Within PBEsol, Nb3Ru (Fm-3m) (under 5 GPa) is found to have a lowest optical phonon frequency at Γ (imaginary shown as negative) of 204.9 cm^-1. PtAg3 (Pm-3m) (+1% uniaxial strain along [111]) was studied in LDA, where its DOS near EF (about ±0.2 eV) equals 0.334 states/eV per atom and its mean Fermi speed equals 8.493 10⁵ m/s. When Rh (Fm-3m) is measured, the volume is 13.75 Å³/atom (diffraction). Within vdW-DF3-opt1, Rh (R-3m) is found to have a cell volume per atom of 14 Å³/atom. Measurements on unstrained SnS (alpha-SnS, orthorhombic Pnma) find a band gap of 1.05 eV. α-SnS (Pnma) (-1% [001] uniaxial strain) was studied in HSE06, where its theoretical Eg equals 1.4 eV.